Computed values

## hexagonal Mg6IrTl2 [P-62m]
DFT (r2SCAN) results
total magnetic moment per atom: 0.0 μB/atom

## tetragonal AgCu2SbS4 [I-4], (213) facet
r²SCAN+rVV10 results
surface energy: 0.5 J/m^2

## triclinic ScTi9N10 [P-1]
DFT (r2SCAN) results
shear modulus G: 198 GPa
Young's modulus: 482 GPa

## Ag3PS4 [Pmn21]
hybrid DFT (HSE06) results
total magnetic moment per atom: 0.0 μB/atom

## tetragonal Cu2ZnO4 [I4_1/amd]
DFT (r2SCAN) results
r2SCAN-BTE κ_l ∥ a at 300 K: 32.48 W/(m·K)
lattice thermal conductivity along the b axis at 300 K (BTE, r2SCAN): 32.48 W/(m·K)
r2SCAN BTE lattice thermal conductivity along c at 300 K: 6.99 W/(m·K)
MFP below which phonons contribute 50% of κ_lat at 300 K (r²SCAN, BTE): 50.9 nm
isotopically pure average lattice thermal conductivity at 300 K (r2SCAN, BTE): 24.98 W/(m·K)
four-phonon scattering fraction for heat-carrying modes at 300 K from the Boltzmann transport equation with r2SCAN: 6.0 %

## orthorhombic Sr6Fe(CN2)2N3 [P2_12_12], (100) facet
DFT (r2SCAN) results
remark: perhaps lowered by a distortion
surface energy: 0.8 J/m^2

## rhombohedral CdAlSbS [R3m]
r²SCAN+rVV10 results
total magnetic moment per atom: 0.0 μB/atom

## tetragonal Pd2Au2Al [I4/mmm]
DFT (r2SCAN) results
bulk modulus B_0: 163 GPa

## rocksalt lutetium monobismuthide [Fm-3m]
r²SCAN+rVV10 results
formation energy: -0.9 eV/atom

## triclinic K2Ca4Si8O21 [P-1]
DFT (r2SCAN) results
bulk modulus B_0: 72 GPa

## BaGdCl5 [C2/c]
DFT (r2SCAN) results
shear modulus G: 16 GPa
Young's modulus: 43 GPa

## Bi12RuO20 [I23]
DFT (r2SCAN) results
TDDFT absorption depth at 30.4 nm: 15.9 nm
TDDFT absorption depth at 58.4 nm: 16.5 nm
R(30.4 nm) from TDDFT: 0.60 %
R(58.4 nm) from TDDFT: 4.5 %

## orthorhombic K2LiAlAs2 [Ibam]
r²SCAN+rVV10 results
bulk modulus B_0: 30 GPa

## tetragonal RuIr3 [I4/mmm]
G0W0@r²SCAN results
excited-electron lifetime at 2 eV from one-shot GW: 4.0 fs
mean free path for inelastic scattering of 2 eV electrons at the G0W0 level: 3.3 nm
mean free path for inelastic scattering of 5 eV electrons at the G0W0 level: 2.2 nm
quasihole lifetime at 2 eV from one-shot GW: 5.1 fs
hole λ_inel (2 eV, G₀W₀): 3.3 nm

## orthorhombic Hf5C4N [Immm]
DFT (r2SCAN) results
density: 12.87 g/cm^3
formation energy ΔE_cp relative to the most competing phases: -2 meV per atom
crystal binding energy relative to isolated atoms: 8.06 eV/atom
electronic density of states at the Fermi level N(E_F): 0.14 per eV per atom

## monoclinic ordered TiGe0.5Si0.5 [P2_1/m], (011) facet
DFT (r2SCAN) results
E_vac − E_F: 4.1 eV

## monoclinic Ca3YMn3O3(BO3)4 [Pm]
r²SCAN+U results
formation energy: -2.9 eV/atom

## monoclinic CaTe2O5 [P2_1/c]
DFT (r2SCAN) results
calculated band gap: 3.9 eV

## orthorhombic Rb2BaO2 [Pbcn]
PBE0 results
calculated band gap: 3.3 eV

## rhombohedral YMoF6 [R-3]
r²SCAN+U results
formation energy: -3.6 eV/atom

## monoclinic ordered ZrSn0.25Si0.75 [P2_1/m]
DFT (r2SCAN) results
V/N: 19 Å^3/atom

## orthorhombic Ti6MoCo5 [Immm]
DFT (r2SCAN) results
total magnetic moment per atom: 0.3 μB/atom

## orthorhombic barium yttrium oxide [Pnma]
r²SCANh results
remark: without LO-TO splitting
top zone-centre optical mode: 581 cm⁻¹

## Rb2ZnSnTe4 [I-42m]
r²SCAN+rVV10 results
formation energy: -0.8 eV/atom

## tetragonal ordered MgTe0.8S0.2 [I-4m2], start: r²SCAN
G0W0@r²SCAN results
minimum direct gap from r²SCAN-based G₀W₀: 3.96 eV
energy difference between the lowest direct and fundamental quasiparticle gaps (G₀W₀, r²SCAN starting point): 0.00 eV

## triclinic Cu2InAlSe2S2 [P1]
DFT (r2SCAN) results
total magnetic moment per atom: 0.0 μB/atom

## orthorhombic Bi2Fe4O9 [Pbam]
r²SCAN+U results
bulk modulus B_0: 89 GPa
experimental value: bulk modulus 74 GPa (X-ray diffraction in a diamond anvil cell)

## ZnO [F-43m]
r²SCAN+rVV10, at 0 K, by one route results
spontaneous polarisation: 0 μC cm⁻²

## orthorhombic La3Ge2Cl [Immm]
DFT (r2SCAN) results
bulk modulus B_0: 52 GPa

## Pd8InBi2 [Immm]
DFT (r2SCAN) results
total magnetic moment per atom: 0.0 μB/atom

## MnP-type zirconium monotelluride [Pnma]
Ziman's formula (on r²SCAN's electron-phonon coupling, with PBEsol's spin-orbit correction) results
phonon-limited TCR at 300 K (r2SCAN, including any SOC correction): 0.356 % per K

## HfVO4 [C2/m]
r²SCAN+U with independent particles and r²SCAN+U's gap results
polarization-dependent absorption edge shift: 0.37 eV
ion-clamped dielectric constant within the independent-particle approximation (IPA): 4.91
optical absorption coefficient α at 589 nm: 2.95 per μm
photovoltaic efficiency limit for an absorber thickness of 50 nm: 5.3 %